Measurements on Fe0.75Co0.25 (alloy, Im-3m) find a saturation moment per atom of 2.45 μB (magnetization). Fe3Co (space group Cmcm) was studied in DFT (r2SCAN), where its magnetic moment per atom equals 2.4 Bohr magnetons per atom. Zr2MnIr2CuAl2 (space group P-4m2) was studied in DFT (r2SCAN), where its magnetic moment per atom equals 0.0 Bohr magnetons per atom. C12H10MnN2O6 (space group C2/c) was studied in r²SCAN+rVV10, where its magnetic moment per atom equals 0.0 Bohr magnetons per atom. Ba2MnPd3Sb4 (space group P-4m2) was studied in r²SCAN+rVV10, where its magnetic moment per atom equals 0.0 Bohr magnetons per atom. Tl3LaNp2Se6 (space group C2/m) was studied in r²SCAN+rVV10, where its magnetic moment per atom equals 0.7 Bohr magnetons per atom. Within r²SCAN+U, LiCaPuF8 (space group C2) is found to have a magnetic moment per atom of 0.3 Bohr magnetons per atom. KAgAlF6 (space group C2) was studied in DFT (r2SCAN), where its magnetic moment per atom equals 0.1 Bohr magnetons per atom. Na2Cd2F7 (space group Cmmm) was studied in DFT (r2SCAN), where its magnetic moment per atom equals 0.1 Bohr magnetons per atom. NiGa2CrO6 (space group C2/c) was studied in r²SCAN+U, where its magnetic moment per atom equals 0.4 Bohr magnetons per atom. Within r²SCAN+U, NiMn2V3(PO4)6 (space group R3) is found to have a magnetic moment per atom of 0.1 Bohr magnetons per atom. FePt2Zn (space group Pmmm) was studied in DFT (r2SCAN), where its magnetic moment per atom equals 1.0 Bohr magnetons per atom. In experiments on Mn3GeN (T4 tetragonal, I4/mcm), the saturation moment per atom is 0.158 μB (approximate, extrapolated to 0 K and infinite field). Mn3GeN (space group Cmcm) was studied in DFT (r2SCAN), where its magnetic moment per atom equals 0.0 Bohr magnetons per atom.